Task: estimate the r2SCAN+rVV10 result for Fe3Ge (Fm-3m) (+1.2% uniaxial strain along [111]).
Answer: magnetic moment per atom 1.78 Bohr magnetons per atom
Measurements on unstrained Fe3Ge (Fm-3m) find a saturation moment per atom of 1.323 μB (saturation magnetisation).

Task: estimate the WC result for Ba2Pb3SnS6 (No. 5).
Answer: formation energy per atom -1.19 eV atom⁻¹

Q: What does EAM (force field) give for hcp Mg (uniaxial strain ∥ [11-20]: -2.4%)?
A: The strain energy is 2.297 meV atom⁻¹ and the σ_uniaxial (tensile > 0) is -1.299 GPa.

Task: estimate the MACE-MPA-0 (machine-learned potential) result for ZnPd2Cu (No. 225) (using the MgPd2Cu cell parameters).
Answer: lowest q = 0 optical phonon frequency ν_opt (minus sign if imaginary) 117.0 cm^-1

Task: estimate the r2SCAN+SOC result for ZnAl2SeTe3 (No. 1) (uniaxial strain ∥ [001]: -2.25%).
Answer: volume per atom 29.1 Å³/atom

Task: estimate the r2SCAN+rVV10 result for Zr2AuAg (No. 65).
Answer: formation energy per atom -0.27 eV atom⁻¹

Task: estimate the r²SCAN result for Ga4AsSb3 (P-4m2) (on the lattice of Al4AsSb3).
Answer: ⟨dNN⟩ 2.610 Å and average distance from the Ga site to its 4 nearest neighbors 2.624 Å

Task: estimate the r²SCAN result for TiFeO3 (No. 38).
Answer: formation energy per atom -2.46 eV atom⁻¹
When TiFeO3 (R-3) is measured, the formation enthalpy is -295.55 kcal/mol (298 K).

Task: estimate the MS2 result for BaAgBiS3 (No. 11) (remark: doubtful: it includes the strain energy of another functional's geometry).
Answer: formation energy per atom -0.95 eV atom⁻¹

Task: estimate the r²SCAN result for Hf3SnO8 (No. 215).
Answer: density 9.899 g/cm^3, ⟨dNN⟩ 2.055 Å, a 5.082 Å and average distance from the Sn site to its 4 nearest neighbors 1.974 Å

Q: What does GGA-PBEsol give for ordered Ge0.25Si0.75 (No. 9) (uniaxial strain ∥ [100]: -1.5%)?
A: The volume per atom is 18.4 Å³/atom.

Task: estimate the GAM result for MgSc2Se4 (No. 121) (using the MgAl2Se4 cell parameters).
Answer: lowest q = 0 optical phonon frequency ν_opt (minus sign if imaginary) 61.89 cm^-1, ε∞ (isotropic average) 5.785, static refractive index n(0) averaged over directions 2.405 and optical anisotropy Δn (ne − no) -0.065

Q: What does r2SCAN+D3(BJ) give for Au2In2Se3S (No. 6)?
A: The formation energy per atom is -0.46 eV atom⁻¹.

Q: What does optB86b-vdW give for Cd2MnI5Cl (No. 8)?
A: The magnetic moment per atom is 0.56 Bohr magnetons per atom.

Task: estimate the PET-OMat-S (machine-learned potential) result for Ta2TiRh9 (No. 164).
Answer: bulk modulus B0 239 GPa

Task: estimate the MS2 result for YPd2B2C (I4/mmm).
Answer: volume per atom 12.5 Å³/atom

Task: estimate the PET-MAD-S 1.6 (machine-learned potential) result for AlGa3P2Bi2 (No. 5).
Answer: volume per atom 25.4 Å³/atom

Task: estimate the GGA-PBEsol result for MnFe2Pb3 (Cmmm) (remark: without LO-TO splitting).
Answer: highest-frequency Γ mode without LO–TO splitting 235 cm^-1

Q: What does PET-MAD-S 1.6 (machine-learned potential) give for Ta2SiC (Imm2) (on the lattice of W2SiC)?
A: The lowest q = 0 optical phonon frequency ν_opt (minus sign if imaginary) is 151.9 cm^-1.

Q: What does r²SCAN give for Y2PdZnO6 (R-3)?
A: The lowest q = 0 optical phonon frequency ν_opt (minus sign if imaginary) is 108.1 cm^-1.

Q: What does HISS give for YCoAl2 (Cmcm) (+1.5% uniaxial strain along [100])?
A: The volume per atom is 17.4 Å³/atom.

Q: What does r²SCAN give for Sc2Te (No. 139) (remark: without LO-TO splitting)?
A: The highest-frequency Γ mode without LO–TO splitting is 287 cm^-1.

Q: What does GFN1-xTB (tight binding) give for zinc-blende AlP (F-43m) (-0.8% biaxial strain in the (111) plane)?
A: The volume per atom is 21.3 Å³/atom.

Task: estimate the HSE result for MgS (No. 136) ((110) in-plane biaxial strain of +2%).
Answer: calculated E_gap 4.25 eV